Computed values

When Sr2Fe3O3S2 (space group Pbam) is calculated with HSE06, the D(E) averaged from about 0.4 eV below to about 0.4 eV above E_F is 0.015 states/eV per atom and the largest on-site spin moment is 3.450 μB. Experimentally, it has an ordered moment of 3.75 μB (for Fe, 2 K, neutron powder diffraction). When BaCa2ScTi2O9 (space group P-3m1) is calculated with r2SCAN (remark: doubtful), the D(E) averaged from about 0.4 eV below to about 0.4 eV above E_F is 0.418 states/eV per atom. We ran LDA on Sc3ZrO (space group Cm) and found that its D(E) averaged from about 0.4 eV below to about 0.4 eV above E_F is 1.115 states/eV per atom. We ran vdW-DF-C09 on Ag substituting for Al (site 3 of 3) in RuAl6 (space group Cmcm) (1 in 24) and found that its D(E) averaged from about 0.4 eV below to about 0.4 eV above E_F is 0.268 states/eV per atom. We ran HSE06 on the Ca_Sn defect in NiAs-type IrSn (space group P63/mmc) (6.25% Ca doping) and found that its D(E) averaged from about 0.4 eV below to about 0.4 eV above E_F is 0.316 states/eV per atom. We ran HSE06+D3(BJ) on the neutral V_Hf defect in HfZrTiTe6 (space group P3m1) (36-atom supercell) and found that its D(E) averaged from about 0.4 eV below to about 0.4 eV above E_F is 0.312 states/eV per atom. We ran r²SCAN+SOC on Ga substituting for Zn in Sc4Ir2PdZn (space group R-3m) (1 in 4) and found that its D(E) averaged from about 0.4 eV below to about 0.4 eV above E_F is 0.505 states/eV per atom. When the Y_Ti defect in 1T-TiSe2 (space group P-3m1) (1 out of 9) is calculated with LDA, the D(E) averaged from about 0.4 eV below to about 0.4 eV above E_F is 0.302 states/eV per atom. We ran r2SCAN on the neutral Hf_Cu defect in HfNiCuIn (space group P-3m1) (32-atom supercell) and found that its D(E) averaged from about 0.4 eV below to about 0.4 eV above E_F is 0.512 states/eV per atom. When Hf4Zr4Ir4CoNi3 (space group P-43m) is calculated with r2SCAN, the D(E) averaged from about 0.4 eV below to about 0.4 eV above E_F is 0.748 states/eV per atom, the spin polarization near the Fermi level is 2.04 %, the largest on-site spin moment is 1.750 μB and the HfZrIrCo–HfZrIrNi mixing energy (F-43m endmembers as reference) is 1.160 meV atom⁻¹. We ran TM on Sb substituting for Rh in TiRh3 (space group Pm-3m) (1 in 24) and found that its D(E) averaged from about 0.4 eV below to about 0.4 eV above E_F is 0.761 states/eV per atom. When TaNb2MoS8 (space group P1) is calculated with rVV10, the D(E) averaged from about 0.4 eV below to about 0.4 eV above E_F is 0.608 states/eV per atom. We ran HSE03 on Hf2Zr5TaN8 (space group P1) and found that its D(E) averaged from about 0.4 eV below to about 0.4 eV above E_F is 0.228 states/eV per atom. We ran mTASK on the Mg_In defect in AuCu4In (space group F-43m) (1 out of 4) and found that its D(E) averaged from about 0.4 eV below to about 0.4 eV above E_F is 0.300 states/eV per atom. When CaLa3Pt8 (space group R3m) is calculated with HSE06, the D(E) averaged from about 0.4 eV below to about 0.4 eV above E_F is 0.429 states/eV per atom. We ran LDA on the Co_Rh defect in YRhAl4Ge2 (space group R-3m) (1 out of 4) and found that its D(E) averaged from about 0.4 eV below to about 0.4 eV above E_F is 0.285 states/eV per atom. We ran optB86b-vdW on the Ta_Mo defect in A15 Mo3Sn (1 out of 24) and found that its D(E) averaged from about 0.4 eV below to about 0.4 eV above E_F is 0.582 states/eV per atom. When the Ni_Cu defect in YbPdCu4 (space group F-43m) (1 out of 16) is calculated with PBEsol, the D(E) averaged from about 0.4 eV below to about 0.4 eV above E_F is 2.392 states/eV per atom. We ran r²SCAN+D3(BJ) on a neutral Au vacancy in ScAu2Al (space group Fm-3m) (32-atom cell) and found that its D(E) averaged from about 0.4 eV below to about 0.4 eV above E_F is 0.424 states/eV per atom. We ran r²SCAN+D3(BJ)-ATM on S substituting for O (site 3 of 4) in V2TiMoO8 (space group Cmm2) (1 in 16) and found that its D(E) averaged from about 0.4 eV below to about 0.4 eV above E_F is 0.329 states/eV per atom, its spin polarization near the Fermi level is 95.84 %, its total spin magnetic moment of the cell is 8 μB and its largest on-site spin moment is 1.544 μB. When MgYScPd3 (space group I4/mmm) is calculated with r2SCAN, the D(E) averaged from about 0.4 eV below to about 0.4 eV above E_F is 0.479 states/eV per atom, the polycrystalline shear modulus in the Voigt-Reuss-Hill approximation is 32.87 GPa, the E_VRH is 89.16 GPa, the MgSc2Pd3–MgY2Pd3 mixing energy (P4/mmm endmembers as reference) is 19.13 meV atom⁻¹, the ν (Hill average) is 0.356 and the polycrystalline longitudinal sound velocity is 4.534 km s⁻¹. We ran HSE06 on InSb (space group Cmcm) and found that its D(E) averaged from about 0.4 eV below to about 0.4 eV above E_F is 0.299 states/eV per atom. We ran r2SCAN on the Au_Ag defect in AgTaS3 (space group Cmcm) (1 out of 6) (remark: doubtful: the average over energy may be far from the value at the Fermi level itself, and can even change the other way) and found that its D(E) averaged from about 0.4 eV below to about 0.4 eV above E_F is 0.037 states/eV per atom. When Ti3Pd3SiGe2 (space group P-62m) is calculated with r2SCAN, the D(E) averaged from about 0.4 eV below to about 0.4 eV above E_F is 0.584 states/eV per atom and the TiPdGe–TiPdSi mixing energy (P-62m endmembers as reference) is -10.74 meV atom⁻¹.